DFT results

We ran GW (G₀W₀@r²SCAN) on ordered In0.5Ga0.5S0.5Se0.5 (space group R3m) and found that its calculated maximum bandgap in the neighbourhood of the Fermi energy is 1.659 eV and its calculated electronic gap between occupied and empty levels is 1.659 eV.
When Ge substituting for As (Ge_As) (site 6 of 6) in Al7PAs6 (space group Cm) (1 out of 18) is calculated with TASK (remark: doubtful: the result may owe much to the strain of another method's geometry), the calculated maximum bandgap in the neighbourhood of the Fermi energy is 2.058 eV.
We ran HSE06 hybrid DFT on Zn8AuP15 (space group P1) and found that its calculated maximum bandgap in the neighbourhood of the Fermi energy is 0.521 eV and its calculated electronic gap between occupied and empty levels is 0.521 eV.
Measurements on undoped SrCu2GeS4 (trigonal) find a band gap of 2.8 eV. We ran HSE06 hybrid DFT on a neutral S interstitial (S_i) in SrCu2GeS4 (space group P3221) (supercell of 24 atoms) and found that its calculated maximum bandgap in the neighbourhood of the Fermi energy is 1.221 eV and its calculated electronic gap between occupied and empty levels is 0.477 eV.
When Bi substituting for Se in Ag2HgGeS2Se2 (space group Fmm2) (1 in 8) is calculated with HSE06 hybrid DFT, the calculated maximum bandgap in the neighbourhood of the Fermi energy is 0.720 eV and the calculated electronic gap between occupied and empty levels is 0.000 eV.
We ran DD-RSH-CAM on a neutral Zn vacancy (site 1 of 4) in Mg3CdZn4O8 (space group P3m1) (48-atom cell) and found that its calculated maximum bandgap in the neighbourhood of the Fermi energy is 1.730 eV and its highest spin magnetic moment among all atomic sites is 0.520 μB.
We ran LC-ωPBE on Ti substituting for Ca (site 1 of 3) in Ca6Si2O (space group P21/c) (1 in 24) and found that its calculated maximum bandgap in the neighbourhood of the Fermi energy is 4.845 eV, its calculated electronic gap between occupied and empty levels is 4.845 eV, its net spin magnetization integrated over the cell is 2 μB and its highest spin magnetic moment among all atomic sites is 1.541 μB.
As measured, undoped Cu2CdSnSe4 (I-42m) has a band gap of 0.96 eV. When As substituting for Cu (As_Cu) in stannite-type Cu2CdSnSe4 (As doping level: 12.5%) is calculated with HSE06 hybrid DFT (remark: doubtful: the cell's symmetry or starting geometry may have kept it from a lower structure), the calculated maximum bandgap in the neighbourhood of the Fermi energy is 0.437 eV and the calculated electronic gap between occupied and empty levels is 0.000 eV.
We ran MGGAC on Ge substituting for P (Ge_P) (site 4 of 8) in ordered Ga0.625Al0.375P (space group Cm) (1 out of 16) (remark: doubtful: the moment doesn't fit the electron count, so bands are partly filled on this k-mesh) and found that its calculated maximum bandgap in the neighbourhood of the Fermi energy is 1.428 eV and its calculated electronic gap between occupied and empty levels is 0.000 eV.
We ran DFT (PBEsol) on a neutral missing O atom (v_O) (site 2 of 3) in KCr3O8 (space group P-1) (supercell of 36 atoms) (remark: doubtful: it relaxed to a cell whose proportions differ from the given one's by over 8%) and found that its calculated maximum bandgap in the neighbourhood of the Fermi energy is 0.209 eV and its calculated electronic gap between occupied and empty levels is 0.000 eV.
Measurements on MgZn2O3 (alloy, P63mc) find a band gap of 3.99 eV (film, optical transmission). We ran PBE0 on a neutral Zn-on-Mg antisite in MgZn2O3 (space group P-3m1) (48-atom cell) and found that its calculated maximum bandgap in the neighbourhood of the Fermi energy is 4.070 eV and its calculated electronic gap between occupied and empty levels is 4.070 eV.
When S substituting for O (S_O) (site 2 of 3) in Mg2CdSn3O6 (space group P1) (1 out of 12) is calculated with PBE0, the calculated maximum bandgap in the neighbourhood of the Fermi energy is 3.058 eV and the calculated electronic gap between occupied and empty levels is 3.058 eV.
When Br substituting for Se (Br_Se) in BaAl2Se2Te2 (space group Cccm) (1 out of 8) is calculated with r2SCAN meta-GGA, the calculated maximum bandgap in the neighbourhood of the Fermi energy is 2.207 eV and the calculated electronic gap between occupied and empty levels is 0.000 eV.
When Zn substituting for Cd (Zn_Cd) in ordered Mg0.5Cd0.5Se0.5Te0.5 (space group R3m) (Zn doping level: 6.25%) is calculated with HSE06 hybrid DFT, the calculated maximum bandgap in the neighbourhood of the Fermi energy is 1.845 eV and the calculated electronic gap between occupied and empty levels is 1.845 eV.
We ran r2SCAN meta-GGA on KSrSb (space group P63/mmc) and found that its calculated maximum bandgap in the neighbourhood of the Fermi energy is 0.949 eV and its calculated electronic gap between occupied and empty levels is 0.949 eV.
We ran DD-RSH-CAM on Se substituting for Br (Se_Br) in Cs3Cl2Br (space group P-3m1) (1 out of 4) (remark: doubtful) and found that its calculated maximum bandgap in the neighbourhood of the Fermi energy is 3.734 eV.
When Rb5RhSeO2 (space group P4/mmm) is calculated with BLYP, the calculated maximum bandgap in the neighbourhood of the Fermi energy is 0.941 eV and the calculated electronic gap between occupied and empty levels is 0.941 eV.
We ran r2SCAN meta-GGA on S substituting for F (S_F) (2-fold site) in YCoF5 (space group C2/c) (1 out of 20) and found that its calculated maximum bandgap in the neighbourhood of the Fermi energy is 0.877 eV and its calculated electronic gap between occupied and empty levels is 0.710 eV.
In experiments on SiC (4H, P63mc), the band gap is 3.2 eV (298 K). When SiC (space group P3m1) is calculated with HSE06 hybrid DFT, the calculated maximum bandgap in the neighbourhood of the Fermi energy is 2.723 eV and the calculated electronic gap between occupied and empty levels is 2.723 eV.
We ran HSE06 hybrid DFT on a neutral Li interstitial defect (Li_i) in ordered Ba0.5Sr0.5Ga2O4 (space group P-31m) (supercell of 42 atoms) and found that its calculated maximum bandgap in the neighbourhood of the Fermi energy is 4.399 eV and its calculated electronic gap between occupied and empty levels is 0.000 eV.
When Ta substituting for Ni (Ta_Ni) in BaNiO3 (space group P63mc) (1 out of 6) is calculated with HSE06 hybrid DFT (remark: doubtful), the calculated maximum bandgap in the neighbourhood of the Fermi energy is 1.573 eV.
We ran r²SCANh on Te substituting for S (Te_S) in FrNa2AsS4 (space group I-42m) (1 out of 16) and found that its calculated maximum bandgap in the neighbourhood of the Fermi energy is 2.704 eV and its calculated electronic gap between occupied and empty levels is 2.704 eV.
We ran HSE06 hybrid DFT on Bi substituting for Sn (Bi_Sn) in TlSnCl3 (space group R3c) (1 out of 6) and found that its calculated maximum bandgap in the neighbourhood of the Fermi energy is 1.681 eV, its calculated electronic gap between occupied and empty levels is 0.000 eV and its highest spin magnetic moment among all atomic sites is 0.340 μB.
Measurements on undoped MgSe (zincblende, F-43m) find a band gap of 4.0 eV. We ran HSE06 hybrid DFT on a neutral missing Mg atom (v_Mg) in NiAs-type MgSe (supercell of 36 atoms) (remark: doubtful: the moment doesn't fit the electron count, so bands are partly filled on this k-mesh) and found that its calculated maximum bandgap in the neighbourhood of the Fermi energy is 2.988 eV, its calculated electronic gap between occupied and empty levels is 0.000 eV, its net spin magnetization integrated over the cell is 1.5 μB and its highest spin magnetic moment among all atomic sites is 0.147 μB.
When AgCN4H4 (space group P-1) is calculated with rVV10, the calculated maximum bandgap in the neighbourhood of the Fermi energy is 2.512 eV and the calculated electronic gap between occupied and empty levels is 2.512 eV.
We ran HSE06 hybrid DFT on Sb substituting for Te (Sb_Te) (next to 3 W) in ordered W0.75Mo0.25Se1.25Te0.75 (space group P1) (1 out of 12) and found that its calculated maximum bandgap in the neighbourhood of the Fermi energy is 1.234 eV and its calculated electronic gap between occupied and empty levels is 0.000 eV.
When Na substituting for Mg in MgCd2ZnTe4 (space group Pmm2) (1 in 4) is calculated with HSE06 hybrid DFT, the calculated maximum bandgap in the neighbourhood of the Fermi energy is 1.954 eV and the calculated electronic gap between occupied and empty levels is 0.000 eV.
When Tl2ZrBr6 (space group R-3) is calculated with Hartree-Fock, the calculated maximum bandgap in the neighbourhood of the Fermi energy is 9.992 eV and the calculated electronic gap between occupied and empty levels is 9.992 eV.
When Si5Ge3Sn2 (space group Imm2) is calculated with r²SCANh, the calculated maximum bandgap in the neighbourhood of the Fermi energy is 0.645 eV and the calculated electronic gap between occupied and empty levels is 0.645 eV.
We ran HSE06 hybrid DFT on a neutral C vacancy in AgNCO (space group R-3) (24-atom cell) and found that its calculated maximum bandgap in the neighbourhood of the Fermi energy is 2.697 eV, its calculated electronic gap between occupied and empty levels is 2.697 eV, its net spin magnetization integrated over the cell is 2 μB and its highest spin magnetic moment among all atomic sites is 0.510 μB.
We ran HSE06 hybrid DFT on CaMgTaN3 (space group P21/m) and found that its calculated maximum bandgap in the neighbourhood of the Fermi energy is 1.876 eV and its calculated electronic gap between occupied and empty levels is 1.876 eV.
We ran rev-vdW-DF2 on Sr8AuAs5 (space group I-4) and found that its calculated maximum bandgap in the neighbourhood of the Fermi energy is 0.923 eV and its calculated electronic gap between occupied and empty levels is 0.923 eV.